Simulation summary

compound & symmetry & system & functional & remark & theoretical band gap [eV] & expt. \\
\hline
BaAu$_{6}$Ge(11-20) slab & R-3m & thickness t = 10.2 Å & DFT-HSE06 & - & 0.00 & - \\
CaFeNiAs$_{2}$(100) slab & I-4m2 & thickness t = 6.0 Å & DFT-HSE06 & not the ground state & 0.00 & - \\
Fr2SnI4 & I4/mmm & (100) surface, 12.3 Å film & DFT-HSE06 & - & 1.83 & - \\
L10 VRh(101) slab & - & thickness t = 8.7 Å & r²SCAN+rVV10 & - & 0.00 & - \\
Sc$_{2}$TiRu$_{3}$Si$_{3}$(010) slab & Amm2 & thickness t = 11.6 Å & HSE12 & - & 0.00 & - \\
MgZn$_{2}$Se$_{2}$Te(010) slab & Cm & thickness t = 8.3 Å & DFT-PBEsol & - & 2.12 & - \\
MnCo$_{3}$Ga$_{4}$(110) slab & P4/mmm & thickness t = 3.9 Å & PBEsol+DMFT & - & 0.00 & - \\
HfIrGe & Pnma & (100) surface, 12.9 Å film & DFT (LDA) & - & 0.00 & bulk HfIrGe (Pnma): band gap = 0 eV (a metal, no gap) \\
YZr$_{2}$N$_{3}$ & P-3m1 & - & r²SCAN-L & - & 0.00 & - \\
Ga$_{4}$Ge$_{4}$Te$_{3}$S & Pm & - & HSE06+D3(BJ) & - & 0.77 & - \\
BaNi$_{2}$SnSb(100) slab & P4/nmm & thickness t = 6.8 Å & r²SCAN+rVV10 & - & 0.00 & - \\
RaCa$_{2}$As$_{2}$(11-20) slab & P-3m1 & thickness t = 12.2 Å & DFT-PBEsol & - & 0.92 & - \\
Cu$_{2}$CdGeS$_{3}$Te & Cm & - & DFT-r2SCAN & - & 0.50 & - \\
HfIn$_{2}$(001) slab & I4$_{1}$/amd & thickness t = 13.4 Å & DFT-HSE06 & - & 0.00 & - \\
Al$_{4}$NPAs$_{2}$ & Pmm2 & - & DFT-HSE06 & doubtful & 0.32 & - \\
B$_{2}$CS(110) slab & I-42d & thickness t = 8.8 Å & HSEsol & - & 1.54 & - \\
Zr$_{3}$TiNb$_{2}$Sb$_{2}$ & I4mm & - & DFT-PBEsol & - & 0.00 & - \\
SrZn$_{3}$(100) slab & Pmmn & thickness t = 8.6 Å & DFT-HSE06 & - & 0.00 & - \\
IrGe$_{2}$(110) slab & Fm-3m & thickness t = 16.7 Å & DFT-r2SCAN & - & 0.00 & - \\
TaRu & - & slab model of the (010) surface, ~10 Å thick, outermost Ru replaced by Ni & mBEEF & - & 0.00 & - \\
KLiS & P63/mmc & - & DFT-HSE06 & - & 3.77 & - \\
Y$_{3}$PdAg$_{2}$ & P4/mmm & - & DFT-HSE06 & - & 0.00 & - \\
CoAgCu(110) slab & C2/m & thickness t = 10.1 Å & HSEsol & - & 0.00 & - \\
NiCuAl & Cmcm & (001) surface, 9.5 Å film & DFT-HSE06 & - & 0.00 & - \\